Calculated properties

r2SCAN+rVV10 gives monoclinic AuAsTe in C2/c, monoclinic a V/N of 25.0 Å3/atom. r²SCAN gives hexagonal BaCsSb in P-62m, hexagonal a V/N of 47.8 Å3/atom. r²SCAN predicts that monoclinic WBiBaKO6 in P2_1/m, monoclinic has a V/N of 15.8 Å3/atom. r2SCAN+U predicts that orthorhombic Mn2Nd2O7 in Cmc2_1, orthorhombic has a V/N of 11.6 Å3/atom. r2SCAN+rVV10 predicts that monoclinic CdSb2 in P2_1/c, monoclinic has a V/N of 35.2 Å3/atom. r2SCAN+U predicts that monoclinic Co2HgBa3O6 in C2, monoclinic has a V/N of 17.7 Å3/atom. r2SCAN+rVV10 gives SbNOF8 in P1 (no spin) a V/N of 12.7 Å3/atom. As measured, Nb2Se (C2/m) has a volume of 18.51 Å³/atom (diffraction). r²SCAN gives tetragonal Nb2Se in P4/nmm, tetragonal a V/N of 19.6 Å3/atom.